Computed values

Measurements on Si0.5Ge0.5 (alloy, amorphous) find an optical gap of 1.43 eV (film, hydrogenated a-Si,Ge:H, about 50 at.% Ge, magnetron sputtered, Tauc plot). When wurtzite SiGe (at 4 GPa) is calculated with r²SCAN, the theoretical band gap is 0.6 eV. When a free-standing 2D crystal of Bi₂S₃ (+6% uniaxial strain along a shortest lattice vector, other dimensions held) is calculated with GGA-PBE (remark: doubtful), the hole mass (harmonic mean over directions) is 0.809 m_e. We ran GGA-PBE on ZrTi3Si2Ge2 in Pm (at 8 GPa) and found that its theoretical band gap is 0.0 eV. When NiSi in Pmmn, orthorhombic (+2.4% uniaxial strain along [010], other dimensions held) is calculated with GGA-PBEsol, the density of states within about 0.2 eV of the Fermi level is 0.280 states/eV per atom, the mean Fermi velocity is 5.712 10⁵ m/s, the energy relative to the unstrained cell is 4.514 meV/atom and the uniaxial stress, positive in tension is 5.204 GPa. We ran GGA-PBEsol on Cs₃CdCl₅ in I4/mcm, tetragonal and found that its elastic constant C33 is 20.40 GPa, its elastic constant C44 is 9.89 GPa, its Poisson's ratio (Hill average) is 0.266, its longitudinal speed of sound in a polycrystal is 2.444 km/s, its transverse speed of sound in a polycrystal is 1.381 km/s and its elastic Debye temperature is 140.2 K. We ran HSE06@PBE on Cd4S3Se in P-43m (+2% uniaxial strain along [110]) and found that its theoretical band gap is 1.6 eV. When InP (F-43m) is measured, the bulk modulus is 71 GPa (from measured elastic constants). When WZ InP is calculated with LDA, the bulk modulus is 71 GPa. We ran GGA-PBE on AlCo in R3̄m, rhombohedral and found that its density of states within about 0.2 eV of the Fermi level is 0.888 states/eV per atom, its mean Fermi velocity is 3.381 10⁵ m/s, its spin polarisation near the Fermi level is -40.01 % and its largest spin moment on one atom is 0.766 μB. When Pb4Zn2SeTe5 in Pm is calculated with GLLB-SC (remark: doubtful), the hole mass (harmonic mean over directions) is 0.576 m_e. We ran GGA-PBEsol on LiNbS3 in R-3 (+1.5% uniaxial strain along [1-100]) (remark: doubtful) and found that its electron effective mass is 0.91 m_e. When LiYSi₂O₆ in P4/mmm, tetragonal (at 4 GPa) is calculated with PET-OMat-S (machine-learned potential), the bulk modulus is 243 GPa. When Ge₄SSe₃ in Pm, monoclinic is calculated with rev-vdW-DF2, the electron effective mass is 0.24 m_e.